When CaCdC2O6 (R-3) (+1.5% biaxial strain in the (10-10) plane) is calculated with GGA-PBEsol, the CBM effective mass is 0.84 m₀.
We ran vdW-DF-cx on InAlO3 (indium aluminum oxide) (R-3c, rhombohedral) and found that its CBM effective mass is 0.28 m₀.
When GeSi11 (P-4m2) (+1.2% biaxial strain in the (001) plane) is calculated with revPBE, the CBM effective mass is 0.28 m₀.
We ran AM05 on YPaO4 (yttrium protactinium oxide) (I41/amd, tetragonal) ((001) in-plane biaxial strain of +4.5%) and found that its CBM effective mass is 2.60 m₀.
When Ta3VO10 (tantalum vanadium oxide) (Pm, monoclinic) ((001) in-plane biaxial strain of +2.4%) is calculated with LDA (remark: doubtful), the CBM effective mass is 3.33 m₀.
We ran PBE+D3(BJ) on AgF2I2Y (R3m, rhombohedral) (remark: doubtful) and found that its CBM effective mass is 0.53 m₀.
When GeIn2O8Zn3 (Cm, monoclinic) is calculated with LDA, the CBM effective mass is 0.18 m₀.
We ran r²SCAN+D3(BJ)-ATM on AsCaTe3 (R-3, rhombohedral) and found that its CBM effective mass is 0.35 m₀.
When Zn3InGaO6 (zinc indium gallium oxide) (R3m, rhombohedral) is calculated with GGA-PBEsol, the CBM effective mass is 0.11 m₀. Experimentally, Zn3InGaO6 (R-3m) has an electron mass of 0.2 m_e (Seebeck coefficient against carrier density).
When Li2TaNbO6 (C2) is calculated with GGA-PBEsol (remark: doubtful), the CBM effective mass is 4.00 m₀.
We ran vdW-DF-cx on BaPbHf2O6 (barium lead hafnium oxide) (P4/mmm, tetragonal) (remark: doubtful) and found that its CBM effective mass is 0.85 m₀.
When GeSi (P21/m, monoclinic) ((001) in-plane biaxial strain of +2.4%) is calculated with r²SCAN, the CBM effective mass is 0.15 m₀.
We ran GGA-PBE on MgF2 (Pa-3) (at 10 GPa) and found that its CBM effective mass is 0.51 m₀.
When Mo2S7SeW2 (P3m1, trigonal) ((0001) in-plane biaxial strain of +2%) is calculated with LDA (remark: doubtful: the gap is so narrow that the bands may be inverted), the CBM effective mass is 0.61 m₀.
We ran GGA-PBEsol on YAlO3 (yttrium aluminum oxide) (R3, rhombohedral) and found that its CBM effective mass is 0.58 m₀.
When Ga2GeO7Si (Cm, monoclinic) is calculated with revPBE, the CBM effective mass is 0.33 m₀.